Simulation summary

- KAg$_{2}$SbS$_{4}$ [I$\bar{4}$2m, tetragonal]: r2SCAN, corrected for spin-orbit coupling E$_{form}$ -0.49 eV per atom
- B1 CaS: DFT (r2SCAN) E$_{form}$ -2.47 eV per atom; vs experimental value: formation enthalpy -480 kJ/mol (298 K)